DFT results

Calculations on hexagonal MgNiP in P6_3/mmc with MS-B86bl yield a volume of 15.0 Å3/atom. With GGA-PBEsol, we obtain for Cs2ZrF6 in P-3m1 a volume of 19.3 Å3/atom. When Cs2ZrF6 (P-3m1) is measured, the volume is 19.81 Å³/atom (diffraction). With HSE06 hybrid DFT, we obtain for tetragonal Ag2GaGeSr in I4mm a calculated band gap Eg of 0.00 eV. Calculations on ZrPd2Hg in Fmmm with GGA-PBEsol yield a volume of 17.0 Å3/atom. With DFT-LDA, we obtain for rhombohedral AsLa2Te in R-3m (+1% biaxial strain parallel to (11-20)) a min. optical phonon freq. at Γ (imag. as negative) of 99.77 1/cm. Calculations on trigonal Al6N5P in P31m (+2.4% biaxial strain in (0001), no Poisson relaxation) with HSE06 hybrid DFT yield a calculated band gap Eg of 4.03 eV. Calculations on cubic GaOSr3 in Pm-3m with DFT-LDA yield a heat of formation of -1.39 eV/atom. With HSE06 hybrid DFT, we obtain for V4CrFe in P4/mmm a calculated band gap Eg of 0.00 eV. With GGA-PBEsol, we obtain for cubic MgPtSn in F-43m a volume of 20.6 Å3/atom. Calculations on hexagonal Ag2LaZn3 in P6/mmm with PET-OMat-S (machine-learned potential) yield a min. optical phonon freq. at Γ (imag. as negative) of 61.51 1/cm. Calculations on orthorhombic Nb2Pd3 in Immm (-3% [010] uniaxial strain) with r2SCAN+SOC yield a volume of 15.8 Å3/atom. Calculations on tetragonal barium calcium tungstate in I4/m with r2SCAN meta-GGA yield a unit-cell parameter a of 5.937 Å, a c-axis lattice parameter of 8.464 Å, a density ρ of 6.619 g/cc and an average nearest-neighbor distance of 2.145 Å. Experiment gives it a = 5.937, c = 8.402 Å (diffraction).